Q: What does r2SCAN give for hexagonal lanthanum chromium germanide LaCrGe$_3$ (space group P6$_3$/mmc, no. 194) (ε_[11-20] = -3%, uniaxial)?
A: The mean density of states in a window of roughly ±0.2 eV centred on E$_F$ is 0.392 states/eV per atom, the spin polarization ratio near the Fermi energy is 33.55 % and the maximum atom-resolved spin moment is 2.356 μ_B.
When unstrained LaCrGe3 (hexagonal perovskite, P63/mmc) is measured, the ordered moment is 1.4 μB (for Cr, 5 K, neutron powder diffraction).

Task: estimate the r2SCAN result for orthorhombic GeZr$_3$O$_8$ (space group Pmmm, no. 47).
Answer: V/N 10.5 Å³/atom
Experimentally, GeZr3O8 (I-42m) has a volume of 10.91 Å³/atom (diffraction).

Q: What does LDA give for orthorhombic lead carbide Pb$_2$C (space group Imm2, no. 44) (under 4 GPa)?
A: The mean density of states in a window of roughly ±0.2 eV centred on E$_F$ is 0.301 states/eV per atom.

Q: What does PET-OMat-S+D3(BJ) (machine-learned potential) give for rock-salt NaBr (+1.2% (001) biaxial strain)?
A: The V/N is 26.1 Å³/atom.
In experiments on unstrained NaBr (Fm-3m), the volume is 26.64 Å³/atom (diffraction).

Q: What does PBE give for a sheet of Sb$_2$Se$_3$?
A: The computed direct band gap is 0.871 eV.

Q: What does PET-OMat-S (machine-learned potential) give for monoclinic lithium aluminum nickel oxide Li$_3$Al$_2$NiO$_6$ (space group C2/m, no. 12)?
A: The K$_0$ is 133 GPa.

Task: estimate the PBE+U result for monoclinic lead titanium tin oxide Pb$_3$Ti$_2$SnO$_9$ (space group Pm, no. 6) (-2% (001) biaxial strain).
Answer: hole effective mass m$_h$* harmonically averaged over directions 0.536 mₑ

Q: What does PBEsol give for monoclinic gold tin silicide Au$_3$Sn$_3$Si (space group Cm, no. 8)?
A: The V/N is 22.1 Å³/atom.

Task: estimate the PBEsol result for orthorhombic magnesium cadmium zinc sulfide MgCdZn$_2$S$_4$ (space group Amm2, no. 38) ((010) in-plane biaxial strain of +3.6%, no out-of-plane cell relaxation).
Answer: hole effective mass m$_h$* harmonically averaged over directions 0.400 mₑ, energy relative to the unstrained structure 24.53 meV atom⁻¹ and average in-plane stress (σ$_{xx}$ + σ$_{yy}$)/2 (tensile > 0) 4.947 GPa

Q: What does HSE06@PBE give for monoclinic tin bromide SnBr$_4$ (space group P2$_1$/c, no. 14) (+2.25% shear, axes [010] and [001])?
A: The computed band gap is 3.68 eV.

Q: What does PBE give for Sr2Ti2Sb2OF2 (space group I4/mmm) (+0.5% biaxial strain in the (001) plane)?
A: The mean density of states in a window of roughly ±0.2 eV centred on E$_F$ is 0.402 states/eV per atom, the energy relative to the unstrained structure is 0.396 meV atom⁻¹ and the average in-plane stress (σ$_{xx}$ + σ$_{yy}$)/2 (tensile > 0) is 0.722 GPa.

Q: What does SevenNet-l3i5 (machine-learned potential) give for tetragonal magnesium zinc oxide MgZn$_2$O$_3$ (space group I-4m2, no. 119) (+2.4% (001) biaxial strain)?
A: The energy relative to the unstrained structure is 4.001 meV atom⁻¹ and the average in-plane stress (σ$_{xx}$ + σ$_{yy}$)/2 (tensile > 0) is 2.100 GPa.

Task: estimate the r2SCAN result for Zr2HfS6 (space group I4/mmm) (at 6 GPa).
Answer: lattice constant a 4.340 Å, lattice parameter c 18.42 Å, volumetric mass density 5.298 g/cc, mean NN distance 2.653 Å and S-site bond length averaged over the 4 nearest neighbours 2.658 Å

Q: What does PBEsol give for hexagonal GdCl$_3$ (ε_[0001] = +2%, uniaxial)?
A: The lattice constant a is 7.246 Å, the lattice parameter c is 4.126 Å, the volumetric mass density is 4.666 g/cc, the mean NN distance is 2.811 Å, the minimum distance from Gd to its nearest neighbors is 2.811 Å and the largest Gd–ligand distance in the first coordination shell is 2.861 Å.
As measured, unstrained GdCl3 (P63/m) has a density of 4.52 g/cm³. As measured, unstrained GdCl3 (hexagonal, P63/m) has a = 7.36, c = 4.11 Å.

Task: estimate the PET-OMAD-S (machine-learned potential) result for orthorhombic BiNbTe4 (bismuth niobium telluride) (space group Imma, No. 74) (+1% biaxial strain in the (010) plane).
Answer: V/N 32.5 Å³/atom

Task: estimate the PET-OMat-S (machine-learned potential) result for tetragonal indium aluminum phosphide In$_7$AlP$_8$ (space group P-42m, no. 111) (remark: without LO-TO splitting).
Answer: highest optical phonon frequency at Γ 395 cm⁻¹

Q: What does PBE+D3(BJ) give for orthorhombic In$_3$P$_2$Sb (space group Imm2, no. 44)?
A: The formation energy from the elements is -0.15 eV per atom.

Task: estimate the r2SCAN+rVV10 result for cubic Cu$_4$Zn$_4$AsP$_3$ (space group P-43m, no. 215) (remark: doubtful: the gap is so narrow that the bands may be crossed or inverted).
Answer: computed direct band gap 0.082 eV

Task: estimate the SevenNet-0+D3(BJ) (machine-learned potential) result for normal spinel CoGa$_2$O$_4$ (ε_[110] = +1%, uniaxial).
Answer: energy relative to the unstrained structure 0.481 meV atom⁻¹ and uniaxial tensile stress (negative in compression) 1.444 GPa

Q: What does PET-MAD-S 1.6 (machine-learned potential) give for cubic sodium silver iodide NaAg$_3$I$_4$ (space group P-43m, no. 215)?
A: The arithmetic mean of the Voigt and Reuss shear moduli is 3.35 GPa, the E$_{Hill}$ is 9.58 GPa, the elastic stiffness c11 is 24.55 GPa, the elastic stiffness c12 is 21.42 GPa and the elastic stiffness c44 is 5.55 GPa.

Task: estimate the r2SCAN result for monoclinic chromium hafnium zirconium nitride Cr$_2$HfZrN$_4$ (space group P2/m, no. 10) (lattice fixed to that of Cr$_2$HfTiN$_4$).
Answer: mean density of states in a window of roughly ±0.2 eV centred on E$_F$ 0.196 states/eV per atom, spin polarization ratio near the Fermi energy -69.75 % and maximum atom-resolved spin moment 2.384 μ_B

Task: estimate the LDA result for monoclinic tantalum vanadium sulfide TaVS$_5$ (space group Pm, no. 6).
Answer: V/N 19.4 Å³/atom

Q: What does PBEsol give for orthorhombic titanium platinum silicide TiPtSi (space group Pnma, no. 62) (-1% (010) biaxial strain)?
A: The lattice constant a is 6.239 Å, the b lattice parameter is 3.816 Å, the lattice parameter c is 7.252 Å, the volumetric mass density is 10.43 g/cc, the mean NN distance is 2.446 Å and the minimum distance from Si to its nearest neighbors is 2.368 Å.
Experiment gives TiPtSi (Pnma) a = 6.335, b = 3.801, c = 7.336 Å (powder XRD, on the paper's own axes).

Q: What does MACE-MPA-0 (machine-learned potential) give for cubic Sn$_3$SiGe$_4$ (space group P-43m, no. 215) (+1.2% (001) biaxial strain)?
A: The V/N is 27.1 Å³/atom.

Task: estimate the rSCAN result for B2 HfPt (space group Pm-3m).
Answer: mean density of states in a window of roughly ±0.2 eV centred on E$_F$ 0.735 states/eV per atom, mean Fermi speed 6.517 10⁵ m/s, arithmetic mean of the Voigt and Reuss shear moduli 35.78 GPa, E$_{Hill}$ 101.2 GPa, elastic stiffness c11 226.7 GPa and elastic stiffness c12 179.3 GPa

Task: estimate the GLLB-SC result for a sheet of copper aluminum telluride CuAlTe$_2$ (uniaxial strain ε$_{yy}$ = +1.5%, y in-plane and ⊥ shortest lattice vector).
Answer: average electron effective mass 0.20 mₑ

Task: estimate the PBE result for MgZn2-type ZrOs$_2$.
Answer: mean density of states in a window of roughly ±0.4 eV centred on E$_F$ 0.921 states/eV per atom

Task: estimate the GFN1-xTB (tight binding) result for hexagonal WMoS$_2$Se$_2$ (space group P-6m2, no. 187) (ε_[1-100] = +0.5%, uniaxial) (remark: doubtful: it relaxed to a cell whose proportions differ from the given one's by over 8%).
Answer: hole effective mass m$_h$* harmonically averaged over directions 1.086 mₑ, energy relative to the unstrained structure 0.218 meV atom⁻¹ and uniaxial tensile stress (negative in compression) 0.777 GPa

Task: estimate the GFN1-xTB (tight binding) result for trigonal GeSi$_5$ (space group P3m1, no. 156) (under 1 GPa).
Answer: V/N 22.1 Å³/atom

Q: What does HSE06@PBE give for monoclinic In$_2$Ga$_3$P$_3$As$_2$ (space group Cm, no. 8) ((100) in-plane biaxial strain of -2.25%, no out-of-plane cell relaxation)?
A: The computed direct band gap is 1.437 eV.

Q: What does WC give for monoclinic V$_2$TaAsS$_6$ (space group Cm, no. 8)?
A: The computed band gap is 0.00 eV.

Q: What does PBEsol give for monoclinic InSc$_2$BN$_4$ (space group Cm, no. 8) ((010) in-plane biaxial strain of +1.5%, no out-of-plane cell relaxation) (remark: doubtful)?
A: The mean electronic dielectric constant ε$_∞$ is 8.306 and the orientationally averaged refractive index in the long-wavelength limit is 2.882.